Computed values

MAX-phase V2GeC was studied in r2SCAN+D4, where its volume per atom equals 11.6 Å3/atom.

Within revPBE+D3, cotunnite (PbCl2) (space group Pnma) is found to have a ΔHf of -1.33 eV/atom. Experiment gives it a formation enthalpy of -83.4 kcal/mol (298 K).

Within BLYP, γ(H)-Bi2MoO6 (remark: it relaxed far from the starting structure) is found to have a high-frequency dielectric constant of 4.89.

rock-salt samarium monosulfide (4f electrons treated as valence) was studied in DFT (PBE), where its longitudinal wave velocity vl equals 4.23 km s⁻¹, its transverse elastic wave velocity equals 2.59 km s⁻¹ and its Debye temperature equals 288 K. As measured, it has a longitudinal speed of sound of 4171 m/s (NaCl type, polycrystal), a transverse speed of sound of 2533 m/s, or 2.533 km/s (NaCl type, polycrystal) and a Debye temperature of 247 K (black, single crystal, calorimetric, thermal relaxation calorimetry).

L12-ordered Fe3Pt was studied in DFT (r2SCAN), where its site-resolved spin magnetic moment of Fe equals 3.11 μ_B and its site-resolved spin magnetic moment of Pt equals 0.38 μ_B. In experiments on it, the ordered moment is 2.7 μB (ordered fcc, for Fe) and the ordered moment is 0.5 μB (Cu3Au type, for Pt, 4.2 K, atomically ordered).

Within G0W0@r2SCAN, plus r2SCAN's shift by spin-orbit coupling, high-temperature germanium disulfide (based on the r²SCAN-rVV10 crystal structure) is found to have a calculated smallest valence-to-conduction band separation at the same k-point of 4.10 eV.

Within DFT (PBEsol), Cr3C2 (space group Pnma) is found to have a lattice parameter along the a axis of 5.422 Å, a unit-cell parameter b of 2.761 Å and a c lattice constant of 11.352 Å. Experimentally, it has a = 5.533, b = 2.829, c = 11.472 Å (diffraction, on the paper's own axes).

Within hybrid DFT (HSE06), monoclinic TeCl4 (tellurium tetrachloride) (space group #15) (remark: it relaxed far from the starting structure) is found to have a lattice parameter along the a axis of 18.637 Å, a unit-cell parameter b of 10.575 Å, a c lattice constant of 17.460 Å and a crystallographic angle β of 113.90 degrees.

CsCl-type TmAu was studied in DFT (LDA), where its volume per atom equals 20.6 Å3/atom. When it is measured, the volume is 21.73 Å³/atom (diffraction).

trigonal CaI2 (calcium iodide) (space group #164) was studied in PET-MAD (a learned potential that was trained on r2SCAN), at its own relaxed structure and not DFT's, where its volume per atom equals 42.4 Å3/atom.

monoclinic Li3NiCoMnO6 (space group #5) was studied in PBE0, where its calculated smallest valence-to-conduction band separation at the same k-point equals 4.34 eV.

CuCd(SeO3)2 (space group P21/c) was studied in vdW-DF-cx, where its volume per atom equals 14.1 Å3/atom. Measurements on it find a volume of 14.13 Å³/atom (293 K, diffraction).

monoclinic KSi2P3 (space group #15) was studied in RPBE, where its volume per atom equals 23.9 Å3/atom. Measurements on it find a volume of 22.44 Å³/atom (296 K, diffraction).

Within DFT (PBE), orthorhombic BaV2O5(SeO3) (space group #62) is found to have a volume per atom of 14.9 Å3/atom. When BaV2O5(SeO3) (Pnma) is measured, the volume is 14.02 Å³/atom (296 K, diffraction).

Within revPBE, cubic ErPdBi intermetallic (space group #216) is found to have a volume per atom of 25.5 Å3/atom.

perovskite KNiF3 (space group Pm-3m) was studied in PBE+U, where its C33 equals 132 GPa, its C44 equals 34.1 GPa and its C66 equals 34.1 GPa.

Within r2SCANh, Sb5O7I (space group P21/c) is found to have a ΔHf of -1.30 eV/atom.

Within revPBE+D3, Ba3MgTa2O9 (space group P-3m1) is found to have a high-frequency dielectric constant of 4.55.

AlB2-type scandium diboride (space group #191) was studied in PBE+D3, where its lattice parameter along the a axis equals 3.114 Å and its c lattice constant equals 3.484 Å. In experiments on it, a = 3.148, c = 3.515 Å (298 K).

ε-cobalt monosilicide was studied in PBE+D3, where its ΔHf equals -0.74 eV/atom. As measured, CoSi (P213) has a formation enthalpy of -100.42 kJ/mol, or -0.52039 eV/atom.

Within LAK, rhombohedral Na3Sn2ClF6 (space group #167) is found to have a volume per atom of 16.9 Å3/atom.

beta-PbO2 (space group P42/mnm) was studied in rev-vdW-DF2, where its lattice parameter along the a axis equals 5.034 Å and its c lattice constant equals 3.448 Å. Experiment gives PbO2 (P42/mnm) a = 4.96, c = 3.39 Å (C4 (rutile) type).

parascandolaite (potassium magnesium fluoride) was studied in HSEsol, where its calculated band gap Eg equals 9.58 eV.

cubic cesium osmium oxide CsOs2O6 (space group #227) was studied in MS2, where its lattice parameter along the a axis equals 10.150 Å. Experiment gives it a = 10.149 Å (β-pyrochlore).